Computed values

We ran OFR2 on SnAlLiSc [Pmmm, No. 47] (in the unit cell of ScAgAlSn) and found that its calculated band gap is 0.00 eV.
We ran r2SCAN+D3(BJ)-ATM on C6H4BClF3AsO2 [C2/c] and found that its cell volume per atom is 13.7 Å3/atom.
When AlIrCo [F-43m, No. 216] (magnetic moments in a 120° spiral) is calculated with LDA, the magnetization M is 0.00 μ_B/atom.
When RhCo6 [C2/m, No. 12] is calculated with GGA-PBEsol, the magnetization M is 1.49 μ_B/atom.
We ran HSE06+BSE on ReNa2RbO4 [I-4, No. 82] and found that its lowest direct exciton binding energy is 2.620 eV and its first bright exciton energy EX is 2.321 eV.
We ran GGA-PBEsol on Co8Fe [I4/mmm, No. 139] (-1.6% uniaxial deformation along [100]) and found that its cell volume per atom is 10.4 Å3/atom.
When AlZnBa2 [Imm2, No. 44] (-2.25% isotropic strain within the (100) plane) is calculated with HSE, the cell volume per atom is 32.1 Å3/atom.
We ran PET-OMat-S (machine-learned potential) on Ti2Zr3Si3 [Cmcm, No. 63] and found that its shear modulus (VRH average) is 66.27 GPa, its aggregate Young's modulus Y (VRH) is 169.4 GPa, its Poisson's ratio νH in the Hill approximation is 0.278, its vL (polycrystal) is 6.419 km/s, its polycrystalline transverse sound velocity is 3.557 km/s and its Debye temperature (elastic) is 450.3 K.
We ran DSH on ZnSiPSb [Cc, No. 9] and found that its calculated Eg (direct) is 1.342 eV.
When ZrSnTe4 [Cmc21] (+2.25% uniaxial strain along [010]) is calculated with r2SCAN+D3(BJ), the cell volume per atom is 32.4 Å3/atom.
When MnWAs [P4/nmm, No. 129] is calculated with revTPSS (remark: not the ground state), the enthalpy of formation is 0.07 eV atom⁻¹.
We ran r²SCAN on Ge3Sn2S3Te2 [Cm] and found that its calculated Eg (direct) is 0.329 eV.
We ran GGA-PBEsol on ordered Zn0.5Hg0.5S [P3m1, No. 156] (under 2 GPa) and found that its electron effective mass m* is 0.07 m_e.
When Sn2Rh [I4/mcm, No. 140] (-1% isotropic strain within the (001) plane) is calculated with GGA-PBEsol, the cell volume per atom is 19.2 Å3/atom. As measured, unstrained Sn2Rh (I4/mcm) has a volume of 19.37 Å³/atom (diffraction).
When Mg5ZnSSe5 [R3] is calculated with GGA-PBEsol, the enthalpy of formation is -1.16 eV atom⁻¹.
When Ni3Co4Pt [Pmm2, No. 25] (+1% isotropic strain within the (010) plane) is calculated with GGA-PBEsol, the maximum first-shell bond length around platinum is 2.619 Å and the strain perpendicular to the (010) plane is -1.230 %.
When Ni9Co2Fe [P4/mmm, No. 123] (under 2 GPa) is calculated with r²SCAN, the cell volume per atom is 10.6 Å3/atom.
We ran GGA-PBEsol on ordered Sr0.5Ca0.5Ni2F6 [C2/m, No. 12] (+2% isotropic strain within the (001) plane) and found that its magnetization M is 0.44 μ_B/atom.
We ran HSE on CdLi2SiSe4 [I-42m, No. 121] (remark: doubtful: it includes the strain energy of another functional's geometry) and found that its enthalpy of formation is -0.95 eV atom⁻¹.
We ran LDA on CuYS2 [C2/m, No. 12] and found that its calculated band gap is 1.46 eV.
We ran HSE on Ca4Bi2O [I4/mmm] (+1% uniaxial strain along [100]) and found that its cell volume per atom is 26.8 Å3/atom.
When InCd3 [Pm-3m, No. 221] (+0.8% isotropic strain within the (001) plane) is calculated with r²SCAN, the cell volume per atom is 22.8 Å3/atom.
We ran HSE on InRh2Mn [P4/mmm, No. 123] (-1% isotropic strain within the (001) plane) and found that its magnetization M is 1.22 μ_B/atom.
When NbPt2Se4Te2 [Cm] is calculated with HSE, the calculated band gap is 0.00 eV.
When BeZn3SeTe3 [Amm2] is calculated with HSE12s, the calculated Eg (direct) is 2.278 eV.
When PbGeSi [P-3m1, No. 164] is calculated with PET-MAD-S 1.6 (machine-learned potential), the cell volume per atom is 26.4 Å3/atom.
When B4P3As [R3m, No. 160] is calculated with r²SCAN, the ε(0) is 9.0.
We ran GGA-PBEsol on W2GePt3 [Cm, No. 8] and found that its cell volume per atom is 15.0 Å3/atom.
When oxygen (O) [P42/mnm, No. 136] is calculated with r2SCAN+rVV10, the cell volume per atom is 15.8 Å3/atom.
When Zr2O [P-3m1, No. 164] is calculated with PET-OMAD-S (machine-learned potential), the compression modulus is 160 GPa.
When AgLiK2Br2Cl2 [Pmm2, No. 25] is calculated with r²SCAN, the hole effective mass (harmonic mean over directions) is 1.132 m_e and the median photon energy hν for optical transitions is 9.434 eV.
When Cs2CdTiO4 [I-4] is calculated with vdW-DF3-opt2, the cell volume per atom is 20.0 Å3/atom.